Experiment gives BN (F-43m) a zone-centre TO phonon of 1055 cm⁻¹ (cubic, polycrystal, Raman scattering). r2SCAN-L predicts that boron nitride (space group F-43m) has a frequency of the q = 0 transverse optical mode of 1018 cm^-1.
In the lab, VN (Fm-3m) shows a formation enthalpy of -218 kJ/mol, or -1.13 eV/atom (face centred cubic). vdW-DF3-opt2 predicts that rock salt vanadium(III) nitride (space group Fm-3m) has a ΔH$_f$ of -1.20 eV atom⁻¹.
vdW-DF-cx predicts that Gd$_2$Ba$_3$P$_4$S$_{16}$ (space group Pbcn) (remark: in its own antiferromagnetic order) has a net magnetic moment μ of 0.00 μB/atom.
revPBE gives weissbergite (thallium antimony disulfide) (space group P-1) a ΔH$_f$ of -0.34 eV atom⁻¹.
Experiment gives InSmBa2Te5 (Cmc21) a = 4.535, b = 20.151, c = 14.086 Å (153 K, diffraction, on the paper's own axes). GGA-PBEsol predicts that InSmBa$_2$Te$_5$ (space group Cmc2$_1$) has a lattice constant a of 4.534 Å, a b of 20.094 Å and a unit-cell edge length c of 13.935 Å.
Experiment gives Sb2Te2Se (R-3m) a volume of 30.32 Å³/atom (302 K, diffraction). LAK gives tetradymite-type Sb$_2$Te$_2$Se an atomic volume of 34.4 A^3/atom.
Experimentally, SnHfNi2 (Fm-3m) has a Debye temperature of 280 K (Heusler). LAK predicts that full-Heusler SnHfNi$_2$ (space group Fm-3m) has a longitudinal sound speed c$_l$ of 4.63 km s⁻¹, a transverse sound velocity v$_t$ of 2.28 km s⁻¹ and a T$_D$ of 299 K.
r2SCAN+D3 predicts that NbAlCa$_2$O$_6$ (space group P2$_1$/c) (remark: of the electrons alone, at long wavelengths) has a real part of the refractive index of 2.06 and a linear birefringence of 0.0163.
r2SCAN+rVV10 gives Sn$_2$LiAs$_2$ (space group R-3m) a ΔH$_f$ of -0.31 eV atom⁻¹.
rev-vdW-DF2 predicts that Nb$_2$K$_3$AsSe$_{11}$ (space group Cc) has a lattice constant a of 14.899 Å, a b of 12.901 Å, a unit-cell edge length c of 9.890 Å and a ∠(a, c) of 100.05 degrees.
HSE predicts that SnBa$_2$CsS$_4$Cl (space group P2$_1$/c) has a lattice constant a of 10.019 Å, a b of 8.928 Å, a unit-cell edge length c of 12.716 Å and a ∠(a, c) of 91.06 degrees.
In the lab, TlBiS2 (R-3m) shows a band gap of 0.4 eV. DD-RSH-CAM predicts that thallium bismuth disulfide (space group R-3m) (cell and ions relaxed in r2SCAN+rVV10) (remark: without spin–orbit coupling, which may invert its bands) has a calculated band gap of 0.68 eV.
r2SCAN0 predicts that orthorhombic caesium lead bromide (space group Pnma) has a c$_{33}$ of 21.0 GPa, a c$_{44}$ of 6.0 GPa and a c$_{66}$ of 7.1 GPa.
GGA-PBEsol gives dilead trioxide (space group P2$_1$/c) a lattice constant a of 7.567 Å, a b of 5.668 Å, a unit-cell edge length c of 7.812 Å and a ∠(a, c) of 112.87 degrees.
Experimentally, Ag2KSbS3 (P-1) has a volume of 24.70 Å³/atom (293 K, diffraction). AM05 gives Ag$_2$KSbS$_3$ (space group P-1) an atomic volume of 24.6 A^3/atom.
r2SCAN+rVV10 gives PtCe (space group Cmcm) a site-resolved spin magnetic moment of Ce of 0.90 Bohr magnetons.
As measured, KFeO2 (Pbca) has an ordered moment of 3.91 μB (for Fe, neutron powder diffraction). vdW-DF2 gives potassium monoferrite (space group Pbca) a site-resolved spin magnetic moment of Fe of 3.23 Bohr magnetons.
Experiment gives ThOSe (P4/nmm) a band gap of 1.65 eV (single crystal, single-crystal optical absorption). r2SCAN0 predicts that thorium oxide selenide (space group P4/nmm) has a calculated smallest direct band-gap energy E$_g$,dir of 2.56 eV.
In the lab, Ba2NiWO6 (Fm-3m) shows a volume of 13.11 Å³/atom (diffraction). vdW-DF-cx gives double perovskite barium nickel tungstate an atomic volume of 12.9 A^3/atom.
B3LYP gives orthoferrite YFO (remark: in its own antiferromagnetic order) a net magnetic moment μ of 0.00 μB/atom.
Measurements on CdCl2 (R-3m) find a band gap of 6.4 eV (single crystal, near-normal-incidence reflectance). TASK predicts that CdCl2 (space group R-3m) (on the r2SCAN+rVV10 structure) has a calculated smallest direct band-gap energy E$_g$,dir of 5.83 eV.
HSE06+D3 gives PtPr (space group Pnma) a lattice constant a of 7.171 Å, a b of 4.597 Å and a unit-cell edge length c of 5.648 Å.
When PbFe12O19 (P63/mmc) is measured, the band gap is 2.3 eV (n-type electrode). r2SCAN0 gives lead hexaferrite (space group P6$_3$/mmc) a calculated band gap of 4.24 eV.
In the lab, IrO2 (P42/mnm) shows a = 4.49, c = 3.14 Å (rutile). r2SCANh predicts that iridium(IV) oxide (space group P4$_2$/mnm) has a lattice constant a of 4.484 Å and a unit-cell edge length c of 3.152 Å.
In experiments on SnNbNi2 (Fm-3m), the Debye temperature is 206 K (Heusler). r²SCAN predicts that full-Heusler SnNbNi$_2$ has a longitudinal sound speed c$_l$ of 5.17 km s⁻¹, a transverse sound velocity v$_t$ of 2.23 km s⁻¹ and a T$_D$ of 298 K.
B3LYP gives GdK$_3$F$_6$ (space group P2$_1$/c) a site-resolved spin magnetic moment of Gd of 6.84 Bohr magnetons.
Measurements on SrIn2O4 (Pnma) find an optical gap of 3.8 eV (from a Tauc plot, at an unstated temperature, by diffuse reflectance, on a powder). CAM-B3LYP predicts that CaFe2O4-type strontium indium oxide (based on the r2SCAN crystal structure) has a calculated smallest direct band-gap energy E$_g$,dir of 6.54 eV.
Experiment gives Hg3Tl2Se4 (C2/c) an optical gap of 1.57 eV (at an unstated temperature). mBJ predicts that Hg$_3$Tl$_2$Se$_4$ (space group C2/c) (cell and ions relaxed in r2SCAN+rVV10) has a calculated smallest direct band-gap energy E$_g$,dir of 1.76 eV.
As measured, BeCl2 (Ibam) has a volume of 22.58 Å³/atom (diffraction). AM05 gives alpha-beryllium dichloride (space group Ibam) (remark: it relaxed far from the starting structure) an atomic volume of 50.5 A^3/atom.
PBE0 predicts that InBa$_3$S$_4$Cl (space group I4/mcm) has a ΔH$_f$ of -2.01 eV atom⁻¹.
r²SCAN predicts that ZnY$_2$BaO$_5$ (space group Pnma) has a ΔH$_f$ of -3.16 eV atom⁻¹.
r2SCAN+D4 predicts that samarium orthoniobate (space group C2/c) has a ΔH$_f$ of -3.49 eV atom⁻¹.